{"formula": "ordered Hf0.5Ti0.5N", "sg": "P-6m2, no. 187", "case": "neutral nitrogen vacancy (V_N), 36-atom simulation cell", "xc": "DFT (PBE)", "N(E) within ~0.4 eV of EF [states/eV per atom]": 0.329}
{"formula": "Ir2P", "case": "(111) slab, ≈10 Å thick, Ir → Co substitution at the outermost Ir sites", "xc": "DFT (r2SCAN)", "N(E) within ~0.2 eV of EF [states/eV per atom]": 0.583, "spin polarisation near the Fermi level [%]": -50.85, "largest single-site spin moment (m_max) [μ_B]": 1.658}
{"formula": "ordered Al0.125Ga0.875N", "sg": "P3m1, no. 156", "xc": "DFT (PBE)", "remark": "doubtful: it includes the strain energy of another functional's geometry", "energy relative to the composition-weighted average of GaN and AlN in their P63mc forms [meV per atom]": 0.973}
{"formula": "Al4ScYN6", "sg": "Cm, no. 8", "xc": "PET-MAD-S 1.6 (machine-learned potential)", "bulk modulus [GPa]": 164}
{"formula": "alpha-LiSiNO", "case": "cadmium substituting for lithium (Cd_Li), 1 of 8 replaced", "xc": "hybrid DFT (HSE06)", "calculated largest energy gap near the Fermi level [eV]": 3.650, "calculated HOMO-LUMO energy gap ΔEHL [eV]": 0.621, "largest single-site spin moment (m_max) [μ_B]": 0.101}
{"formula": "ordered Sn0.2Si0.8C", "sg": "R3m, no. 160", "xc": "r2SCAN+rVV10+SOC", "volume per atom [Å^3/atom]": 11.4}
{"formula": "SnNaN", "sg": "P63mc, no. 186", "xc": "DFT (PBEsol)", "ΔEf [eV per atom]": -0.18}
{"formula": "TiZrCSe", "sg": "R3m, no. 160", "xc": "PBE+D2", "N(E) within ~0.4 eV of EF [states/eV per atom]": 0.377}
{"formula": "SiO2", "sg": "C2", "case": "N substituting for O (site 4 of 5), 1 in 16", "measured": "undoped SiO2 (quartz, P3121): band gap 9.0 eV (approximate)", "xc": "HSE03", "calculated largest energy gap near the Fermi level [eV]": 3.405, "calculated HOMO-LUMO energy gap ΔEHL [eV]": 2.401, "net μ_spin per cell [μ_B]": 1, "largest single-site spin moment (m_max) [μ_B]": 0.582}
{"formula": "2H-SnS2", "sg": "P-3m1", "case": "sheet, 3 layers", "xc": "PBE+D3(BJ)", "cleaving energy [J/m²]": 0.34}
{"formula": "In2Ca", "sg": "P63/mmc, no. 194", "case": "strontium substituting for calcium (Sr_Ca), 1 of 12 replaced", "xc": "DFT (PBE)", "substitution energy [eV]": -0.04}
{"formula": "tetragonal SrTiO3", "sg": "I4/mcm", "measured": "volume 11.84 Å³/atom (diffraction)", "xc": "DFT (PBEsol)", "volume per atom [Å^3/atom]": 11.8}
{"formula": "CdSnF6", "sg": "R-3", "case": "Sb substituting for Sn, 1 in 4", "xc": "DFT (PBE)", "remark": "doubtful", "substitution energy [eV]": 1.72}
{"formula": "ScAgGe", "sg": "P-62m", "case": "(10-10) surface, 3.9 Å film", "xc": "DFT (r2SCAN)", "N(E) within ~0.2 eV of EF [states/eV per atom]": 0.819}
{"formula": "PtPdZrHfSi2", "sg": "Pmc21, no. 26", "case": "(010) face, 22.6-Å-thick slab", "xc": "DFT (PBEsol)", "surface energy γ [J/m²]": 2.51}
{"formula": "Ga4AsN3", "sg": "P-43m, no. 215", "case": "neutral arsenic vacancy (V_As), 32-site supercell, all Δμ = 0 relative to the elemental phases", "xc": "PBE+D3(BJ)", "remark": "doubtful: it includes the strain energy of another functional's geometry", "E_form [eV]": 0.65}